Computed values

Task: estimate the a learned potential, Reuss's bound at 300 K, on a structure that the potential relaxed and DFT didn't result for Ho₂AlGe₂ (P4/mbm).
Answer: MLIP-predicted bulk modulus (Reuss average) at room temperature 79.8 GPa

Task: estimate the PET-OMAD, Reuss's bound at 300 K, on a structure that the potential relaxed and DFT didn't result for Y₄MgCo₆Ge₆ (Im3̄m).
Answer: MLIP-predicted bulk modulus (Reuss average) at room temperature 113.2 GPa

Q: What does a learned potential, Reuss's bound at 300 K, on a structure that the potential relaxed and DFT didn't give for Mg₄Rh₆AlP₆ (Im3̄m)?
A: The MLIP-predicted bulk modulus (Reuss average) at room temperature is 144.6 GPa.

Task: estimate the PET-OMat, Reuss's bound at 300 K, on a structure that the potential relaxed and DFT didn't result for LaRhAlSi₂ (I4mm).
Answer: MLIP-predicted bulk modulus (Reuss average) at room temperature 96.6 GPa

Task: estimate the a learned potential, Reuss's bound at 300 K, on a structure that the potential relaxed and DFT didn't result for Na₂Pd₃Ge₅ (Ibam).
Answer: MLIP-predicted bulk modulus (Reuss average) at room temperature 78.6 GPa

Task: estimate the a learned potential, Reuss's bound at 300 K, on a structure that the potential relaxed and DFT didn't result for Cr₂AlC MAX phase.
Answer: MLIP-predicted bulk modulus (Reuss average) at room temperature 168.9 GPa
As measured, it has a bulk modulus of 138 GPa (sound velocities).

Q: What does a learned potential, Reuss's bound at 300 K, on a structure that the potential relaxed and DFT didn't give for CrO(OH) (Pmn21)?
A: The MLIP-predicted bulk modulus (Reuss average) at room temperature is 185.1 GPa.
Measurements on it find a bulk modulus of 191 GPa (300 K, synchrotron X-ray diffraction to 6.2 GPa).

Q: What does a learned potential, Reuss's bound at 300 K, on a structure that the potential relaxed and DFT didn't give for SrPd₅P₃ (Cmcm)?
A: The MLIP-predicted bulk modulus (Reuss average) at room temperature is 132 GPa.

Q: What does a learned potential, Reuss's bound at 300 K, on a structure that the potential relaxed and DFT didn't give for Nd3Y(BO3)4 (Pm)?
A: The MLIP-predicted bulk modulus (Reuss average) at room temperature is 118.2 GPa.

Q: What does PET-MAD, Reuss's bound at 300 K (on a structure that the potential relaxed and DFT didn't) give for ThSiO4 (I41/amd)?
A: The MLIP-predicted bulk modulus (Reuss average) at room temperature is 161 GPa.

Q: What does a learned potential, Reuss's bound at 300 K, on a structure that the potential relaxed and DFT didn't give for LaMgRh₂ (Fm3̄m)?
A: The MLIP-predicted bulk modulus (Reuss average) at room temperature is 99.5 GPa.

Task: estimate the a learned potential, Reuss's bound at 300 K, on a structure that the potential relaxed and DFT didn't result for Be₃B₂N (P6̄m2).
Answer: MLIP-predicted bulk modulus (Reuss average) at room temperature 190.1 GPa

Task: estimate the a learned potential, Reuss's bound at 300 K, on a structure that the potential relaxed and DFT didn't result for Nb₅Ga₃B (P6₃/mcm).
Answer: MLIP-predicted bulk modulus (Reuss average) at room temperature 176.5 GPa

Task: estimate the PET-OMAD, Reuss's bound at 300 K (on a structure that the potential relaxed and DFT didn't) result for NaPd₃TlSe₂ (R3̄m).
Answer: MLIP-predicted bulk modulus (Reuss average) at room temperature 24 GPa

Q: What does PET-MAD, Reuss's bound at 300 K (on a structure that the potential relaxed and DFT didn't) give for CaPbLaF7 (Imm2)?
A: The MLIP-predicted bulk modulus (Reuss average) at room temperature is 83 GPa.

Q: What does a learned potential, Reuss's bound at 300 K, on a structure that the potential relaxed and DFT didn't give for Ba4SrRh6Sb6 (Im-3m)?
A: The MLIP-predicted bulk modulus (Reuss average) at room temperature is 74.9 GPa.

Task: estimate the PET-OMAD, Reuss's bound at 300 K (on a structure that the potential relaxed and DFT didn't) result for ScZr (Pmma).
Answer: MLIP-predicted bulk modulus (Reuss average) at room temperature 67 GPa

Task: estimate the PET-OMAD, Reuss's bound at 300 K (on a structure that the potential relaxed and DFT didn't) result for MgBe2P2 (P-3m1).
Answer: MLIP-predicted bulk modulus (Reuss average) at room temperature 87 GPa

Task: estimate the a learned potential, Reuss's bound at 300 K, on a structure that the potential relaxed and DFT didn't result for NaBaSi₂O₆ (Fm3̄m).
Answer: MLIP-predicted bulk modulus (Reuss average) at room temperature 202.7 GPa

Q: What does PET-OMAD, Reuss's bound at 300 K (on a structure that the potential relaxed and DFT didn't) give for SrTlIn (P6₃mc)?
A: The MLIP-predicted bulk modulus (Reuss average) at room temperature is 28 GPa.

Task: estimate the a learned potential, Reuss's bound at 300 K, on a structure that the potential relaxed and DFT didn't result for K₂Na₇Lu₃Si₆O₂₁ (P6₃/m).
Answer: MLIP-predicted bulk modulus (Reuss average) at room temperature 87.4 GPa

Task: estimate the a learned potential, Reuss's bound at 300 K, on a structure that the potential relaxed and DFT didn't result for filled skutterudite LaOs₄P₁₂ (Im3̄).
Answer: MLIP-predicted bulk modulus (Reuss average) at room temperature 186.1 GPa
Measurements on it find a bulk modulus of 190 GPa (powder, high-pressure synchrotron XRD).

Q: What does a learned potential, Reuss's bound at 300 K, on a structure that the potential relaxed and DFT didn't give for LuPdAs (P6₃/mmc)?
A: The MLIP-predicted bulk modulus (Reuss average) at room temperature is 110.8 GPa.

Q: What does a learned potential, Reuss's bound at 300 K, on a structure that the potential relaxed and DFT didn't give for K5Sr2P3 (P63mc)?
A: The MLIP-predicted bulk modulus (Reuss average) at room temperature is 22.3 GPa.

Q: What does a learned potential, Reuss's bound at 300 K, on a structure that the potential relaxed and DFT didn't give for Dy₂Hg₂Sn (P4/mbm)?
A: The MLIP-predicted bulk modulus (Reuss average) at room temperature is 69.6 GPa.

Task: estimate the PET-OMAD, Reuss's bound at 300 K (on a structure that the potential relaxed and DFT didn't) result for Pd₃Pb₂S₂ (R3̄m).
Answer: MLIP-predicted bulk modulus (Reuss average) at room temperature 61 GPa

Task: estimate the a learned potential, Reuss's bound at 300 K, on a structure that the potential relaxed and DFT didn't result for Li₅Pd₄Zn₂Ga₇ (C2/m).
Answer: MLIP-predicted bulk modulus (Reuss average) at room temperature 80.9 GPa

Q: What does a learned potential, Reuss's bound at 300 K, on a structure that the potential relaxed and DFT didn't give for Zr₃Si₂ (P4/mbm)?
A: The MLIP-predicted bulk modulus (Reuss average) at room temperature is 136.9 GPa.

Q: What does PET-OMAD, Reuss's bound at 300 K, on a structure that the potential relaxed and DFT didn't give for LiCu₂Zn₂Ga (P3̄m1)?
A: The MLIP-predicted bulk modulus (Reuss average) at room temperature is 81.7 GPa.

Q: What does a learned potential, Reuss's bound at 300 K, on a structure that the potential relaxed and DFT didn't give for Zr₃B₄C (R3̄m)?
A: The MLIP-predicted bulk modulus (Reuss average) at room temperature is 237.9 GPa.

Q: What does a learned potential, Reuss's bound at 300 K, on a structure that the potential relaxed and DFT didn't give for filled skutterudite BaOs₄As₁₂?
A: The MLIP-predicted bulk modulus (Reuss average) at room temperature is 139.2 GPa.

Q: What does a learned potential, Reuss's bound at 300 K, on a structure that the potential relaxed and DFT didn't give for NaHoIn₆ (P4/mmm)?
A: The MLIP-predicted bulk modulus (Reuss average) at room temperature is 42.8 GPa.